Computed values

Compound, Space group, Case, Theory, Remark, Ionization potential [eV], experiment
thallium iodide(1 1 0) surface, "Fm-3m, no. 225", 15.1 Å film, PBE0@PBE, -, 6.25, TlI (Cmcm): ionisation energy 5.6 eV (p-type)
cuprite cuprous oxide(1 1 1) surface, -, 9.8 Å film, DFT-PBEsol, -, 4.86, "ionisation energy 5.78 eV ((111) face, 90 K, 6 eV laser photoemission)"
1T-SnSe2, P-3m1, "sheet, 4 layers", PBEsol+D3(BJ), -, 5.99, -
HZO(0 1 0) surface, "P2_1/m, no. 11", 3.6 Å film, HSE06@PBE, -, 7.39, -
Na4OBr2(0 0 1) surface, "I4/mmm, no. 139", 7.3 Å film, HSE06@PBE, -, 5.47, -
TiS3, P21/m, "sheet, 2 layers", PBE+D3(BJ), -, 5.38, -
Cd2HgS2Se, P3m1, "(11-20) surface, 6.4 Å film", DFT-PBE, -, 5.72, -
Hf3SSe5, "R3, no. 146", "freestanding sheet, 2 layers", r²SCAN+D3(BJ), -, 6.00, -
sodium lanthanum titanate(1 0 0) surface, "I-42m, no. 121", 5.5 Å film, PBEsol+U, -, 5.36, -
Cs2HF(11-20) surface, "R-3m, no. 166", 8.6 Å film, HSE06@PBE, -, 3.77, -
Bi2Sb2SeTe5, -, sheet, DFT (LDA), -, 5.37, -
α-magnesium chloride, -, "freestanding sheet, 1 layer", DFT (LDA), -, 8.40, -
orthorhombic silver sulfate(0 0 1) surface, "Fddd, no. 70", 6.1 Å film, LAK, -, 6.77, -
HgCd3MgTe5(1 0 0) surface, "Imm2, no. 44", 9.4 Å film, DFT (LDA), -, 5.44, -
digallium pentatelluride(1 0 0) surface, "I4/m, no. 87", 11.8 Å film, r²SCAN+D3(BJ), -, 5.65, -
Ge3SSeTe, -, freestanding sheet, rev-vdW-DF2, doubtful, 5.85, -